Task: estimate the PET-OMat-S (machine-learned potential) result for RuNiGe₂ (space group Pmn2₁).
Answer: wavenumber of the lowest-lying optical phonon at the Brillouin zone centre (negative if imaginary) 95.78 cm-1

Task: estimate the DFT-PBE result for the Cu₂InScO₄ (112̄0) surface (space group P3̄m1) (6.6-Å-thick slab).
Answer: conduction band minimum below the vacuum level 4.06 eV

Task: estimate the rev-vdW-DF2 result for a neutral manganese vacancy defect (Vac_Mn) in MnBi₂Te₄ (space group R3̄m) (+3% biaxial (0001) strain, 28-atom supercell, elemental reference states).
Answer: formation energy 0.24 eV

Task: estimate the LAK result for BaPd2PAs (space group Cm).
Answer: density of states within about 0.4 eV of the Fermi energy 0.315 states/eV per atom

Q: What does DFT (r2SCAN) give for a neutral selenium vacancy defect (Vac_Se) in Pb₂SSe (space group R3̄m) (28-atom cell, μi = μi(pure element)) (remark: doubtful: it includes the strain energy of another functional's geometry)?
A: The formation energy is 2.68 eV.

Task: estimate the DFT (LDA) result for the Ni₂SeS (112̄0) surface (space group P6̄m2) (5.4-Å-thick slab).
Answer: density of states within about 0.2 eV of the Fermi energy 0.798 states/eV per atom

Task: estimate the DFT (r2SCAN) result for rock-salt NbC.
Answer: cell volume per atom 11.3 Å³/atom
In the lab, it shows a volume of 11.16 Å³/atom (diffraction).

Q: What does DFT-PBEsol give for Hf₆Al₂CN (space group C2/m)?
A: The ΔHf is -0.85 eV/atom.

Task: estimate the DFT-PBE result for As substituting for Se in FeSe (space group P63/mmc) (25% As).
Answer: density of states within about 0.4 eV of the Fermi energy 1.122 states/eV per atom, spin polarization near EF -42.17 %, total spin magnetic moment of the cell 8.658 μ_B and highest spin magnetic moment among all atomic sites 2.370 μ_B

Task: estimate the rev-vdW-DF2 result for a neutral nitrogen vacancy defect (Vac_N) in Hf₂CN (space group R3̄m) (28-site supercell).
Answer: density of states within about 0.4 eV of the Fermi energy 0.216 states/eV per atom

Q: What does DFT-PBEsol give for Cd₃HgTe₄ (space group Cm)?
A: The shortest interatomic distance d_min is 2.815 Å.

Q: What does SevenNet-0 (machine-learned potential) give for an yttrium atom occupying a scandium lattice site (Y_Sc) in LiSc₂Ga₂ (space group P4/mbm) (on 1 of 12 sublattice sites) (remark: doubtful: it relaxed to a cell whose proportions differ from the given one's by over 8%)?
A: The substitution energy E_sub is 0.05 eV.